Simulation summary

Compound  Symmetry  Case  Functional  Remark  Theoretical VBM–CBM gap [eV]  measured
tetragonal Mn₂Ni₅Pt₃  P4/mmm, No. 123  -  PBEsol  -  0.00  -
cubic Co₄N₁₂P₆S  I4̄3m, No. 217  -  HSE06  not the ground state; doubtful: two programs disagree under PBEsol  4.03  -
cubic Fe₇Hf₄MnTa₄  P4̄3m, No. 215  -  AM05  -  0.00  -
trigonal CInNbSc  P3̄m1, No. 164  -  PBEsol  -  0.00  -
C4H10Se  P1  on the lattice of C4H10S  MS-PBEl  -  3.85  -
CdCl2-type CoCl2  R-3m  -  QSGW  -  7.76  optical gap 3.35 eV (single crystal, charge-transfer absorption edge)
tetragonal Co₃Ga₆Ni₂Rh  I4/mmm, No. 139  same cell size and shape as RhCo₃Ni₂Al₆  HISS  -  0.00  -
tetragonal BeMn₃Te₄  P4̄m2, No. 115  uniaxial strain ∥ [110]: +2.25%, transverse dimensions constant  PBEsol  -  0.73  -
orthorhombic ordered ScHf₃As₀.₅P₁.₅  Amm2, No. 38  -  WC  -  0.00  -
monoclinic Ag₁₀AuPt  Cm, No. 8  -  r²SCAN  -  0.00  -
monoclinic NbO₁₄Sb₃Sr₄  Cm, No. 8  (001) biaxial strain, ε = +1%  r2SCAN-L  -  0.90  -
monoclinic Al₃As₃Ga₅N₅  Pm, No. 6  -  PBEsol  -  0.00  -
monoclinic FeInY  C2/m, No. 12  at 6 gigapascals  PBEsol  -  0.00  -
rhombohedral Br₃GeH₄N  R3, No. 146  -  LDA  doubtful: it relaxed to a cell whose proportions differ from the given one's by over 8%  0.52  -
orthorhombic Ag₂HgSnTe₄  Fmm2, No. 42  -  r²SCAN  -  0.00  -
orthorhombic Ba₂HfOS₃  Immm, No. 71  (001) biaxial strain, ε = +1%  GW (G0W0@r2SCAN)  -  3.14  -
rhombohedral Ag₂CdGaLa₄  R3̄m, No. 166  -  r²SCAN  -  0.00  -
monoclinic BrMgSbTe₂  C2/m, No. 12  same cell size and shape as MgSbTe₂I  LDA  -  1.06  -
VTaSiC3  P3m1  +1% uniaxial strain along [1-100]  r²SCAN  -  0.00  -
cubic O₂Zn  -  uniaxial strain ∥ [111]: +3%, transverse dimensions constant  mTASK  -  3.89  O2Zn (Pa-3): band gap 4.6 eV (nanostructure, optical absorption)
orthorhombic Ta₃Ti₂V₃  Immm, No. 71  at 10 gigapascals  N12  -  0.00  -
monoclinic BrCsO₃U  P2₁/m, No. 11  uniaxially strained by +1% along [010]  r²SCAN  -  2.09  -
tetragonal Cu₄W  I4/m, No. 87  same cell size and shape as WNi₄  r2SCAN+rVV10  -  0.00  -
triclinic BaCaHgP₂  P1, No. 1  ordered, space group P1, 50% unlike pairs  PBEsol  -  0.45  -